First-principles data

Experimentally, unstrained AuCu (P4/mmm) has a volume of 14.39 Å³/atom (diffraction). According to AM05, L10 AuCu (space group P4/mmm) (+2% uniaxial strain along [100]) has a V/N of 14.2 A^3/atom.

At the PET-OMAD-S (machine-learned potential) level, monoclinic ordered Cd0.75Zn0.25O (space group No. 6) (shear strain of +5.4% between the [001] and [010] directions) shows a frequency of the lowest Γ-point optical mode (negative values denote imaginary frequencies) of 47.21 cm-1.

At the RPA@r2SCAN level, TaAuZn2 (space group Fm-3m) shows a formation energy per atom of 0.15 eV/atom.

At the LDA level, CsKBr2 (space group Fm-3m) shows a V/N of 32.1 A^3/atom.

At the HSE06 level, Lu3C2 (space group P-3m1) shows a frequency of the lowest Γ-point optical mode (negative values denote imaginary frequencies) of 68.31 cm-1.

According to MACE-MPA-0 (machine-learned potential), ZrAgPdAu (space group Pmmm) has a formation energy per atom of -0.29 eV/atom.

At the MACE-MPA-0 (machine-learned potential) level, LiZrNO (space group P-6m2) shows a bulk modulus B0 of 172 GPa.

According to r²SCAN, tetragonal Cu4ZrS4 (space group No. 121) (remark: without LO-TO splitting) has a highest Γ-point phonon frequency of 426 cm-1.

According to HSE06+BSE, In3PO7 (space group R3m) has a n(589 nm) with excitonic effects of 1.893.

According to r²SCAN, hexagonal MoCu (space group No. 194) has a formation energy per atom of 1.05 eV/atom.

At the r2SCAN+SOC level, orthorhombic Nb2Ru2CN2 (space group No. 44) shows a formation energy per atom of -0.28 eV/atom.

According to GGA-PBEsol, CsCa4P2As (space group P4/mmm) has a calculated bandgap energy of 0.56 eV.

At the LDA level, tetragonal LaCuAl2Ga (space group No. 107) shows a density of electronic states g(E) within roughly 0.2 eV on either side of the Fermi level of 0.267 states/eV per atom.

At the r2SCAN+SOC level, tetragonal ordered KNaS0.5Se0.5 (space group No. 99) shows a V/N of 27.3 A^3/atom.

At the SevenNet-l3i5 (machine-learned potential) level, rhombohedral SrCu2Zn (space group No. 166) shows a frequency of the lowest Γ-point optical mode (negative values denote imaginary frequencies) of 62.45 cm-1.

According to LDA, monoclinic ordered AgBSe0.5Te1.5 (space group No. 5) ((001)-plane biaxial strain: +3%) has a V/N of 22.0 A^3/atom.

In the lab, AgGaS2 (I-42d) shows a formation enthalpy of -0.7846 eV/atom (298 K, EMF). According to vdW-DF3-opt1, trigonal silver thiogallate (space group No. 156) has a formation energy per atom of -0.48 eV/atom.

At the GGA-PBEsol level, Cu2TiS3 (space group C2/m) (on the lattice of Cu2HfS3) shows a calculated bandgap energy of 0.31 eV.

Experiment gives unstrained GeS2 (I-42d) a volume of 22.88 Å³/atom (diffraction). At the GGA-PBEsol level, GeS2 (space group I-42d) (-1.5% biaxial strain in the (001) plane) shows a V/N of 23.1 A^3/atom.

According to WC, tetragonal KTaP2 (space group No. 122) has a V/N of 30.3 A^3/atom.

According to GGA-PBEsol, trigonal Lu3As2Bi (space group No. 164) (remark: without LO-TO splitting) has a highest Γ-point phonon frequency of 192 cm-1.

At the GGA-PBEsol level, Mg2SSe (space group I-42d) (-2% biaxial strain in the (001) plane) (remark: without LO-TO splitting) shows a highest Γ-point phonon frequency of 344 cm-1.

At the GGA-PBEsol level, trigonal TaWMo2C4 (space group No. 156) shows a formation energy per atom of -0.24 eV/atom.

According to GFN1-xTB (tight binding), tetragonal Ga4As2BiP (space group No. 82) ((110)-plane biaxial strain: +0.8%) has a V/N of 26.9 A^3/atom.